compound  space group  system  functional  remark  result  measured
orthorhombic SrScCuSSe<sub>2</sub>  Cmcm  (110) surface plane, 3.7 Å thick film  PET-MAD-S 1.6 (machine-learned potential)  -  γ<sub>surf</sub> 0.75 J/m^2  -
tetragonal intermetallic AuCu<sub>3</sub>  I4/mmm  -  PET-MAD-S 1.6 (machine-learned potential)  -  ΔE<sub>f</sub> -0.03 eV/atom  AuCu3 (Pm-3m): formation enthalpy = -29 kJ/mol (320 K)
triclinic hafnium zirconium molybdenum oxide HfZrMo<sub>2</sub>O<sub>10</sub>  P-1  -  PBEsol  doubtful: it relaxed to a cell whose proportions differ from the given one's by over 8%  ΔE<sub>f</sub> -2.56 eV/atom  -
Al5P2Sb3  R3m  (11-20) surface, 4.2 Å film  r2SCAN  -  electron affinity (EA) 3.63 eV  -
V6CrGa  Pm-3  -  MACE-MPA-0 (machine-learned potential)  -  shear modulus (VRH average) 52.73 GPa; Young's modulus E in the Hill approximation 137.9 GPa; elastic modulus C<sub>11</sub> 215.4 GPa; elastic modulus C<sub>12</sub> 71.09 GPa; elastic modulus C<sub>44</sub> 42.67 GPa; Poisson's ratio (Hill) 0.307  -
rhombohedral gallium aluminum antimonide Ga<sub>2</sub>Al<sub>5</sub>Sb<sub>7</sub>  R3m  neutral missing gallium atom (site 2 of 2), supercell size: 42 atoms  HSE06  doubtful  calculated widest gap in the density of states around E<sub>F</sub> 0.595 eV  -
orthorhombic intermetallic K<sub>4</sub>Cd<sub>2</sub>PbSn  Amm2  -  PET-OMAD-S (machine-learned potential)  -  shear modulus (VRH average) 7.62 GPa; Young's modulus E in the Hill approximation 19.17 GPa; highest zone-center phonon frequency of the computed cell 175.5 cm⁻¹; Poisson's ratio (Hill) 0.257; polycrystalline longitudinal elastic wave velocity v<sub>l</sub> 2.423 km/s; transverse acoustic velocity v<sub>T</sub> in polycrystalline form 1.385 km/s  -
cubic intermetallic Nb<sub>2</sub>WMo  Fm-3m  -  r2SCAN  -  ΔE<sub>f</sub> -0.09 eV/atom  -
orthorhombic intermetallic IrCo<sub>5</sub>Al<sub>6</sub>  Cmmm  (010) surface plane, 12.1 Å thick film  HSE06  -  workfunction 4.76 eV  -
tetragonal scandium indium sulfide Sc<sub>8</sub>InS<sub>4</sub>  I4/m  -  PET-OMat-S (machine-learned potential)  -  volume 20.9 Å³/atom  -
orthorhombic intermetallic Cu<sub>2</sub>Zn<sub>3</sub>  Fdd2  (100) surface plane, 6.5 Å thick film  PBEsol  doubtful: the cells may differ in a second way, such as a distortion that only some of them made, so their differences needn't come from the stated change  electronic density of states near the Fermi level (within about 0.2 eV) 0.334 states/eV per atom  -
monoclinic intermetallic V<sub>10</sub>Mo  C2/m  (001) surface plane, 5.6 Å thick film  r2SCAN  -  workfunction 3.71 eV  -
tetragonal lanthanum zinc silicide LaZn<sub>3</sub>Si  I4mm  (100) surface plane, 6.2 Å thick film  MACE-MPA-0 (machine-learned potential)  -  γ<sub>surf</sub> 1.06 J/m^2  -
hexagonal intermetallic LaAg<sub>2</sub>Al<sub>3</sub>  P6/mmm  yttrium atom occupying a lanthanum lattice site, 1 out of 9  HSE06  -  electronic density of states near the Fermi level (within about 0.4 eV) 0.226 states/eV per atom  -
tetragonal intermetallic Mg<sub>4</sub>ZrZn<sub>5</sub>  P4/mmm  (110) surface plane, 4.5 Å thick film  PBEsol  doubtful  electronic density of states near the Fermi level (within about 0.2 eV) 0.535 states/eV per atom  -
monoclinic intermetallic La<sub>5</sub>Ga<sub>2</sub>  C2/c  (001) surface plane, 4.3 Å thick film  PBEsol  -  electronic density of states near the Fermi level (within about 0.2 eV) 1.403 states/eV per atom  -
orthorhombic tantalum molybdenum selenide TaMoSe<sub>4</sub>  Pmma  two-dimensional crystal, 1-layer slab  HSE06+D3(BJ)  -  workfunction 5.66 eV  -
LaPt6Ga4  P-6m2  neutral Pt vacancy (11-fold site), 33-atom cell  PBEsol  -  electronic density of states near the Fermi level (within about 0.4 eV) 0.404 states/eV per atom  -
Sr4Cu4Si3Ge5  Cm  -  HSE06  doubtful: it includes the strain energy of another functional's geometry  enthalpy of mixing ΔH<sub>mix</sub> from the Cmcm end members SrCuSi<sub>2</sub> and SrCuGe<sub>2</sub> 1.822 meV atom⁻¹  -
rhombohedral zirconium carbide Zr<sub>3</sub>C<sub>2</sub>  R-3m  neutral missing zirconium atom (6-fold site), carbon-rich, 35 atoms/cell  r2SCAN  -  E<sub>form</sub> 5.89 eV  -
triclinic Cu<sub>4</sub>Al<sub>4</sub>TeSe<sub>3</sub>S<sub>4</sub>  P1  -  r2SCAN  -  ΔE<sub>f</sub> -0.81 eV/atom  -
cubic strontium aluminum oxide Sr<sub>3</sub>AlO  Pm-3m  -  SevenNet-l3i5 (machine-learned potential)  -  polycrystalline longitudinal elastic wave velocity v<sub>l</sub> 4.302 km/s; transverse acoustic velocity v<sub>T</sub> in polycrystalline form 2.421 km/s; Debye temperature Θ<sub>D</sub> from the average sound velocity 263.7 K  -
γ-trigermanium tetranitride  Fd-3m  rhenium atom occupying a germanium lattice site (6-fold site), 1 out of 12  HSE06  -  calculated widest gap in the density of states around E<sub>F</sub> 1.354 eV; calculated occupied-unoccupied gap 1.354 eV; M<sub>tot</sub> per cell 3 μ_B; maximum atom-resolved spin moment 1.739 μ_B  -
orthorhombic intermetallic V<sub>6</sub>W<sub>5</sub>Mo  Immm  (001) surface plane, 19.3 Å thick film  BEEF-vdW  -  electronic density of states near the Fermi level (within about 0.2 eV) 0.888 states/eV per atom  -
terbium scandium germanide TbScGe  -  thin (001)-oriented layer, t ≈ 8 Å, outermost Tb atoms replaced with Er  PBEsol  doubtful  electronic density of states near the Fermi level (within about 0.2 eV) 3.057 states/eV per atom  -
cubic intermetallic Nb<sub>2</sub>VMo  Fm-3m  (110) surface plane, 11.2 Å thick film  r2SCAN  -  electronic density of states near the Fermi level (within about 0.2 eV) 1.177 states/eV per atom  -
Y2FeCo3Si4  P-4m2  neutral Si vacancy (next to 2 Co, 2 Fe and 1 Si), 40-atom cell, from the pure elements  SevenNet-l3i5 (machine-learned potential)  -  E<sub>form</sub> 3.32 eV  -
trigonal HfSeTe  P-3m1  two-dimensional crystal, 1-layer slab  r2SCAN+rVV10  -  electron affinity (EA) 4.75 eV  -
monoclinic GaAl<sub>5</sub>P<sub>4</sub>As<sub>2</sub>  Cm  neutral missing arsenic atom (next to 2 Al and 2 Ga), supercell size: 36 atoms, reference: pure elements  PET-OMat-S (machine-learned potential)  -  E<sub>form</sub> 3.25 eV  -
cubic intermetallic Rh<sub>7</sub>Pt  Fm-3m  silver atom occupying a platinum lattice site, 1 out of 4  TM  doubtful: it includes the strain energy of another functional's geometry  substitutional energy 1.19 eV  -
tetragonal intermetallic MgMoRh<sub>2</sub>  P4/mmm  calcium atom occupying a magnesium lattice site, 1 out of 8  HSE06  -  electronic density of states near the Fermi level (within about 0.4 eV) 0.530 states/eV per atom  -
monoclinic tin silicide Sn<sub>7</sub>Si<sub>9</sub>  Cm  boron atom occupying a silicon lattice site (site 3 of 9), 1 out of 27  HSE06  doubtful: it includes the strain energy of another functional's geometry  substitutional energy 0.64 eV  -